DFT results

revTPSS gives Ti5TaAl2C4 (P3m1) (biaxially strained by +2.4% in the (0001) plane) a near-Fermi-level density of states (DOS, window half-width ≈ 0.4 eV) of 0.316 states/eV per atom. PET-MAD-S 1.6 (machine-learned potential) gives Al5P2As2Sb (Imm2) an atomic volume of 23.1 A^3/atom. r2SCAN+D3(BJ) predicts that B2NP (P-6m2) (4 GPa) has a theoretical E_g of 0.53 eV. DFT-PBE predicts that TiSiC2 (P63mc) has a heat of formation of -0.15 eV per atom. As measured, NbRu2Al (Fm-3m) has a volume of 14.43 Å³/atom (diffraction). DFT (LDA) predicts that NbRu2Al (Fm-3m) has an atomic volume of 14.2 A^3/atom. DFT-PBE predicts that Li2InAlTe4 (I-4) has a directionally averaged hole effective mass (harmonic mean) of 0.388 mₑ. LAK predicts that Ba3Ti2SnO9 (Cmmm) (10 GPa) has an electron band mass of 2.05 mₑ. PBE0 predicts that Sc2S2Se (I-4m2) (at 1.5 GPa) has a theoretical E_g of 1.92 eV.